compound, space group, system, functional, remark, result, measured
CsKAgInCl₆, P4/nmm, -, PET-OMat-S (machine-learned potential), -, Hill shear modulus 7.00 GPa; polycrystalline Young's modulus (Hill) 18.73 GPa; maximum phonon frequency at Γ (simulation cell) 292.0 cm-1; configurational energy (F4̄3m ordering taken as zero) 34.04 meV per atom; ν_VRH 0.337; polycrystalline longitudinal sound velocity 2.938 km s⁻¹, -
CrVO4-type PVO4, Cmcm, spins ferromagnetic, PBEsol, -, magnetic moment 0.33 μ_B/atom, -
CaPbHfTiO₆, Pm, -, PBEsol, doubtful: the cell's symmetry or starting geometry may have kept it from a lower structure, mean atomic volume 13.0 Å³/atom, -
B₂PN, P4̄m2, -, PBE, without LO-TO splitting, highest optical phonon frequency at Γ 895 cm-1, -
SnSi₂, Imm2, -, PBE0@PBE, -, calculated E_gap 1.42 eV, -
LaZrNO₂, I2₁2₁2₁, -, r2SCAN, -, enthalpy of formation -3.12 eV atom⁻¹, -
ZnS (zinc sulfide), P3m1, -, r2SCAN, -, calculated E_gap 2.73 eV, ZnS (phase not stated): band gap = 3.8 eV (n-type)
antifluorite magnesium plumbide, -, -, WC+SOC, -, calculated E_gap 0.00 eV, -
LiCu, R3̄m, -, PET-OMat-S (machine-learned potential), -, mean atomic volume 12.6 Å³/atom, -
double perovskite BaLaMn₂O₆, -, spins ferromagnetic, revTPSS, -, calculated E_gap 0.00 eV, -
KLuS₂ (potassium lutetium sulfide), R3̄m, +1.5% biaxial strain in the (10-10) plane, r2SCAN, -, cell parameter a 3.943 Å; cell parameter along the c axis 22.24 Å; calculated density 4.577 g/cm3; average nearest-neighbour interatomic distance 2.826 Å; shortest K nearest-neighbour distance 3.200 Å; distance from potassium to the furthest atom in its first coordination sphere 3.209 Å, unstrained KLuS2 (R-3m): a = 3.949 Å (X-ray diffraction)
In₂NbSbO₈, Cm, -, MACE-MPA-0 (machine-learned potential), -, lowest q = 0 optical phonon frequency ν_opt (minus sign if imaginary) -58.48 cm-1, -
Au₃CuBi₄, P2/m, -, PBEsol, -, density of states within about 0.2 eV of the Fermi energy 0.405 states/eV per atom, -
W3MoO12, P4, -, LDA, doubtful: it includes the strain energy of another functional's geometry, enthalpy of formation -2.46 eV atom⁻¹, -
AgAuSn, I4/mmm, -1.5% uniaxial strain along [110], PBEsol, doubtful, ΔE vs. the undeformed cell 1.318 meV per atom, -
Sr₃Fe₂O₅Br₂, I4/mmm, -, HSE06, not the ground state, magnetic moment 0.83 μ_B/atom, -
Sr2TiSnO6, Fm-3m, -, PBEsol, doubtful, CBM effective mass 3.06 m₀, -
Tl₂Te₅, I4/m, -, r2SCAN, -, mean atomic volume 36.5 Å³/atom, -
rock-salt strontium selenide, -, +1% biaxial strain in the (001) plane, WC, -, calculated E_gap 2.06 eV, "unstrained SrSe (NaCl structure, Fm-3m): band gap = 3.81 eV (2 K, indirect, X-Gamma)"
SiSn, Cm, -, SevenNet-0 (machine-learned potential), -, mean atomic volume 27.2 Å³/atom, -
CsCl-type MgPd, Pm-3m, -, SevenNet-l3i5 (machine-learned potential), -, Hill shear modulus 12.24 GPa; polycrystalline Young's modulus (Hill) 35.25 GPa; elastic modulus C11 98.56 GPa; elastic modulus C12 96.83 GPa; elastic modulus C44 36.76 GPa; ν_VRH 0.440, -
Pb₂HfZrO₆, I4mm, at 5 GPa, r2SCAN, -, hole effective mass m_h* harmonically averaged over directions 0.570 m₀, -
marcasite-type ruthenium diantimonide, -, +2.4% biaxial strain in the (001) plane, PBE, -, cell parameter a 6.163 Å; unit-cell parameter b 6.905 Å; cell parameter along the c axis 3.188 Å; calculated density 8.436 g/cm3; average nearest-neighbour interatomic distance 2.709 Å; shortest Ru nearest-neighbour distance 2.709 Å, "RuSb2 (Pnnm): a = 5.951, b = 6.674, c = 3.179 Å (diffraction, on the paper's own axes); unstrained RuSb2 (loellingite, Pnnm): density = 9.063 g/cm³ (298 K)"
WMo₃S₆Se₂, Cm, at 2 GPa, r2SCAN+D3(BJ), -, mean atomic volume 17.9 Å³/atom, -
In₂Al₂AsSb₃, Pmm2, -, PBEsol, -, mean atomic volume 30.1 Å³/atom, -
NbWMo, P3m1, -, PW91, -, mean atomic volume 16.5 Å³/atom, -
InBP₂, R3m, -1.2% biaxial strain in the (0001) plane, LDA, -, density of states within about 0.2 eV of the Fermi energy 0.157 states/eV per atom; average Fermi velocity 4.202 10⁵ m/s; mean in-plane normal stress in the tension-positive convention -1.622 GPa, -
Bi₂Sb₂SeTe₅, Cm, +3% uniaxial strain along [010], PBE+D3(BJ), -, cell parameter a 19.82 Å; unit-cell parameter b 4.412 Å; cell parameter along the c axis 7.376 Å; calculated density 7.167 g/cm3; average nearest-neighbour interatomic distance 2.997 Å; shortest Te nearest-neighbour distance 2.964 Å, -
ScAl₂N₃, P3m1, "+2% biaxial strain in the (0001) plane, other dimensions held", revTPSS, -, ΔE vs. the undeformed cell 11.16 meV per atom; mean in-plane normal stress in the tension-positive convention 7.684 GPa, -
Li₂PdAu, Fm3̄m, -, r2SCAN, -, lowest q = 0 optical phonon frequency ν_opt (minus sign if imaginary) 112.4 cm-1, -
YSc₂InN₄, I4/mmm, +2.25% shear strain between [110] and [001], r2SCAN, -, average nearest-neighbour interatomic distance 2.315 Å; shortest In nearest-neighbour distance 2.307 Å; distance from indium to the furthest atom in its first coordination sphere 2.337 Å, -
Sb₂Sr₂CaCu₂O₈, I4/mmm, -, RPBE, doubtful: it includes the strain energy of another functional's geometry, enthalpy of formation -1.46 eV atom⁻¹, -